čejkaite (Na4UO2(CO3)3) (Cc): calculated and measured properties

### Volume
| source | value | notes |
|---|---|---|
| r2SCAN | 12.54 Å³/atom | calculated |
| HSE06 | 12.84 Å³/atom | calculated |
| experiment | 12.68 Å³/atom | 298 K, diffraction |